DFT results

Within hybrid DFT (HSE06), a (010)-oriented CoCu₄Ni surface (space group Cm) (3.7 Å film) is found to have a calculated band-gap energy of 0.00 eV. a (100)-oriented CoPd₂ surface (space group C2/m) (14.5 Å film) was studied in hybrid DFT (HSE06), where its calculated band-gap energy equals 0.00 eV. Within GW (G0W0@HSE06), Ba₆O₈Zr (space group Fm3̄m) is found to have a calculated band-gap energy of 4.35 eV. Within DFT-PBEsol, a (110)-oriented CuHf₂Pd surface (space group P4/mmm) (6.9 Å film) is found to have a calculated band-gap energy of 0.00 eV. The (001) surface of TiTaGe (space group I4/mmm) (21.2 Å film) was studied in hybrid DFT (HSE06), where its calculated band-gap energy equals 0.00 eV. Within vdW-DF2, Ca4Rh4SnSi2GeN4 (space group Pm) is found to have a calculated band-gap energy of 0.00 eV. Within BEEF-vdW, a (010)-oriented CuPt₅ surface (space group Cmmm) (5.8 Å film) is found to have a calculated band-gap energy of 0.00 eV. Within TASK, a (100)-oriented PdSbSr surface (space group I4₁md) (11.2 Å film) is found to have a calculated band-gap energy of 0.00 eV. Within hybrid DFT (HSE06), a (100)-oriented GeS₃Sc₄ surface (space group I4/mmm) (5.2 Å film) is found to have a calculated band-gap energy of 0.00 eV. Al₄Fe₃Ir (space group P4/mmm) was studied in BEEF-vdW, where its calculated band-gap energy equals 0.00 eV. Within DFT (r2SCAN), C₄Si₂TaZr (space group P1) is found to have a calculated band-gap energy of 0.00 eV. Within SCAN+rVV10, a (100)-oriented AsGa₃NSb surface (space group Imm2) (7.5 Å film) is found to have a calculated band-gap energy of 0.00 eV. a (100)-oriented Cu₈Ti surface (space group I4/mmm) (7.7 Å film) was studied in hybrid DFT (HSE06), where its calculated band-gap energy equals 0.00 eV. Within DFT (r2SCAN), In₃Ir (space group Cmcm) is found to have a calculated band-gap energy of 0.00 eV. Measurements on In3Ir (P42/mnm) find a band gap of 0 eV (metallic, no gap). CCu₂LaOs₂ (space group P4/mmm) was studied in r2SCAN+SOC, where its calculated band-gap energy equals 0.00 eV. The (100) surface of Y5Bi4Se (space group I4/m) (4.8 Å film) was studied in r2SCAN+D3(BJ)-ATM+SOC, where its calculated band-gap energy equals 0.00 eV.